Simulation summary

crystal & symmetry & system & experimental value & method & remark & result \\
\hline
rhombohedral Al₄C₃ & - & - & formation enthalpy -51.6 kcal/mol (298 K) & PET-OMat-S (machine-learned potential) & - & formation energy from the elements -0.15 eV per atom \\
YHg & Pm-3m & +2% biaxial strain in the (001) plane & unstrained YHg (Pm-3m): volume 24.96 Å³/atom (diffraction) & PET-OMat-S (machine-learned potential) & - & cell volume per atom 26.3 Å^3/atom \\
KSnAsCl2 & P-6m2 & - & - & PET-OMat-S (machine-learned potential) & - & cell volume per atom 33.7 Å^3/atom \\
Na₂KS₃ & No. 38 & under uniaxial strain of +2.25% in the [100] direction & - & GLLB-SC & - & harmonic mean of the directional hole effective masses 1.720 m₀ \\
InBAlN3 & P21 & -3.6% uniaxial strain along [010], other dimensions held & - & HSE06@PBE & - & computed minimum direct band gap 3.883 eV \\
ZrTaSiGe & No. 25 & - & - & PBE & - & formation energy from the elements -0.33 eV per atom \\
LaIrGe & No. 109 & fixed LaAlGe cell & - & vdW-DF-cx & - & average DOS within approximately ±0.2 eV of the Fermi level 0.678 states/eV per atom \\
Zn₃STe₂ & No. 8 & -3% (010) biaxial strain & - & PBE & - & maximum first-shell bond length around tellurium 2.708 Å; strain along the (010) plane normal 2.312 % \\
PtWTe₄ & No. 10 & - & - & rev-vdW-DF2 & without LO-TO splitting & top zone-centre optical mode 180 cm^-1 \\
GaBPSb & Pmm2 & - & - & HSE06 & - & computed band-gap energy 0.00 eV \\
InGa₄Al₃Sb₈ & No. 160 & at 1 GPa & - & PBE+D4 & - & cell volume per atom 29.2 Å^3/atom \\
TaTi₃Si₄ & No. 47 & under uniaxial strain of +0.8% in the [100] direction & - & SCAN & - & average DOS within approximately ±0.2 eV of the Fermi level 0.532 states/eV per atom \\
Ta₄MnZn₃Al₄ & No. 38 & - & - & PBE & - & largest atomic spin magnetic moment 2.120 μ_B \\
SbInSe₂Te & - & 2D form, fixed SbGaSe₂Te cell & - & PBE & doubtful & ionization energy 4.29 eV \\
CrSbS₃ & - & 2D form & - & HSE03 & - & net spin moment 0.60 μB per atom \\
BiRuO₃ & No. 161 & under uniaxial strain of -0.75% in the [0001] direction & - & r²SCAN+rVV10 & - & average DOS within approximately ±0.2 eV of the Fermi level 0.629 states/eV per atom \\
ordered Sn₀.₄Si₀.₆C & No. 160 & - & - & r²SCAN & doubtful: it includes the strain energy of another functional's geometry & formation energy from the elements 0.69 eV per atom \\
CrZrCN & No. 160 & fixed CrTiCN cell & - & PBE & - & ω_p ∥ c 5.155 eV; ⟨ρλ⟩ (orientational average) 9.588 10⁻¹⁶ Ω m²; ρ_0λ within the basal plane 10.53 10⁻¹⁶ Ω m²; c-axis resistivity–mean free path product 8.130 10⁻¹⁶ Ω m² \\
NbZr₄N₅ & No. 71 & - & - & LDA (VWN) & - & average DOS within approximately ±0.2 eV of the Fermi level 0.371 states/eV per atom \\
GeSi₂N₄ & No. 6 & +2.4% (001) biaxial strain, out-of-plane dimension fixed & - & PBEsol & - & mean nearest-neighbour distance 1.778 Å; min. N–1NN distance 1.737 Å; maximum first-shell bond length around nitrogen 1.863 Å \\
TaNb₃As₂P₂ & No. 8 & - & - & PBEsol & - & cell volume per atom 16.3 Å^3/atom \\
Ru₃NiSi₄ & No. 6 & - & - & PBEsol & - & cell volume per atom 13.0 Å^3/atom \\
Hf₃Mo₃CN₅ & No. 156 & - & - & MACE-MPA-0 (machine-learned potential) & - & lowest zone-center optical phonon frequency (negative if imaginary) -101.6 cm^-1 \\
PbSr3F8 & C2/m & - & - & PET-MAD-S 1.6 (machine-learned potential) & without LO-TO splitting & top zone-centre optical mode 334 cm^-1 \\
NaMgHBr₂ & No. 47 & at 1.5 GPa & - & PBE & - & computed minimum direct band gap 4.128 eV \\
D023 ZrAl₃ & - & at 7.5 GPa & - & r²SCAN & - & relative volume variation -5.855 % \\
CoNiSi & F-43m & - & - & LDA & - & cell volume per atom 12.0 Å^3/atom \\
ZnS & No. 156 & under uniaxial strain of +2.4% in the [11̄00] direction & unstrained ZnS (cubic, F-43m): band gap 3.68 eV (298 K) & HSE06@PBE & - & computed minimum direct band gap 3.215 eV \\
BiNbTe₄ & No. 74 & -0.5% (010) biaxial strain & - & r²SCAN & - & cell volume per atom 34.5 Å^3/atom \\
HfZr₂N₃ & No. 164 & +1% (0001) biaxial strain & - & PBE & - & cell volume per atom 12.1 Å^3/atom \\
ScCu3In2O6 & C2/m & +1.5% uniaxial strain along [010] & - & PBEsol & - & cell volume per atom 13.5 Å^3/atom \\
BiSb₅Te₉ & - & 2D form, +2% uniaxial strain along the shortest lattice vector, other dimensions fixed & - & PBE & - & ionization energy 5.12 eV \\